Computed values

In the lab, unstrained WSe2 (P63/mmc) shows a highest zone-centre phonon of 310 cm⁻¹ (resonant Raman scattering).
Task: estimate the PBE+D3(BJ) result for 2H-WSe2 (space group P63/mmc) (+3% biaxial strain in the (0001) plane, other dimensions held) (remark: without LO-TO splitting).
Answer: ω_max(Γ) 296 cm^-1

Q: What does rVV10 give for ThAu2 (space group No. 191)?
A: The density of states N(E) averaged over approximately EF ± 0.2 eV is 0.638 states/eV per atom and the Fermi-surface average of vF is 4.790 10⁵ m/s.

Q: What does PET-OMAD-S+D3(BJ) (machine-learned potential) give for KBiHf2O6 (space group No. 25) (5 GPa)?
A: The V/N is 13 A^3/atom.

Q: What does WC give for GeSiO4 (space group No. 65) (+1% equibiaxial strain in (001))?
A: The theoretical Eg is 2.9 eV.

Q: What does DFT-LDA give for EuScAl8 (space group No. 12)?
A: The density of states N(E) averaged over approximately EF ± 0.2 eV is 0.533 states/eV per atom, the spin polarization near the Fermi level is 15.35 % and the largest atomic spin magnetic moment is 6.515 μ_B.

Task: estimate the HSE06@PBE result for Sr2BrI3 (space group No. 156).
Answer: theoretical minimum direct band gap 4.909 eV

Task: estimate the DFT (PBE) result for Fe2PtNi (space group No. 47).
Answer: magnetization M 1.6 μ_B/atom

Task: estimate the GLLB-SC result for SnZrSe4 (space group No. 82) ((001) in-plane biaxial strain of +3%, no out-of-plane cell relaxation).
Answer: mh* (harmonic average over directions) 1.117 m₀